When Ga4HfSb4Ti3 in No. 107 is calculated with PET-MAD-S 1.6 (machine-learned potential), the volume is 19.8 Å³/atom.
When LiPbF3 in R3m is calculated with PET-MAD-S 1.6 (machine-learned potential), the volume is 12.2 Å³/atom.
When thortveitite-type scandium pyrogermanate in No. 12 is calculated with PET-OMAD-S (machine-learned potential), the volume is 12.4 Å³/atom.
We ran DFT (r2SCAN) on chalcopyrite cadmium germanium arsenide and found that its volume is 25.3 Å³/atom.
We ran SevenNet-l3i5 (machine-learned potential) on CuInZr in No. 186 (remark: doubtful: it relaxed to a cell whose proportions differ from the given one's by over 8%) and found that its volume is 19.0 Å³/atom.
When NTaV in No. 164 is calculated with DFT (PBEsol), the volume is 11.8 Å³/atom.
We ran MS-B86bl on ε-iron monosilicide and found that its volume is 10.8 Å³/atom.
When Cd2S2TeZn in No. 119 is calculated with hybrid DFT (HSE06), the volume is 26.4 Å³/atom.
When TiCuZnGe in Pmmm is calculated with hybrid DFT (HSE06), the volume is 14.3 Å³/atom.
We ran DFT (r2SCAN) on GaInPSb in No. 25 (+2% isotropic strain within the (100) plane) and found that its volume is 28.0 Å³/atom.
When beta-zirconium monosilicide in No. 63 (+1% isotropic strain within the (010) plane) is calculated with DFT (PBEsol), the volume is 17.5 Å³/atom. As measured, unstrained ZrSi (Cmcm) has a volume of 17.49 Å³/atom (diffraction).
We ran r²SCAN+SOC on CuMgSrZn in No. 160 and found that its volume is 24.2 Å³/atom.
When La3CuGeSe7 in P63 is calculated with vdW-DF3-opt1, the volume is 25.1 Å³/atom. Experiment gives it a volume of 25.46 Å³/atom (diffraction).
When NiCuAl in Cmcm is calculated with PET-OMat-S (machine-learned potential) (remark: doubtful: it relaxed to a cell whose proportions differ from the given one's by over 8%), the volume is 12.0 Å³/atom.
We ran MACE-MPA-0 (machine-learned potential) on La2InGa3Al4 in Amm2 and found that its volume is 21.4 Å³/atom.
We ran PET-MAD-S 1.6 (machine-learned potential) on AlB4N5 in I-4m2 (+1% uniaxial strain along [110]) and found that its volume is 6.7 Å³/atom.
When OTi2Zr in No. 74 is calculated with r²SCAN+D3(BJ)-ATM (remark: doubtful: the cells may differ in a second way, such as a distortion that only some of them made, so their differences needn't come from the stated change), the volume is 14.8 Å³/atom. In experiments on OTi2Zr (Cmmm), the volume is 15.04 Å³/atom (diffraction).
We ran MS1 on BeTe in P42/mnm and found that its volume is 23.7 Å³/atom.
When Al3Hf2Ir3Mg3Zr in No. 44 is calculated with hybrid DFT (HSE06), the volume is 16.3 Å³/atom.
We ran DFT (r2SCAN) on Mg2Zn3Se4Te in Imm2 (at 2 GPa) and found that its volume is 24.5 Å³/atom.
When I2KTl in No. 160 is calculated with DFT (r2SCAN), the volume is 44.7 Å³/atom.
We ran rVV10 on Mo2ReS3Se2Te in No. 8 and found that its volume is 20.7 Å³/atom.
We ran r²SCAN+D4 on Bi3O2S3 in No. 139 and found that its volume is 20.6 Å³/atom. In experiments on it, the volume is 20.31 Å³/atom (diffraction).
We ran hybrid DFT (HSE06) on Pb2STe in No. 122 and found that its volume is 41.6 Å³/atom.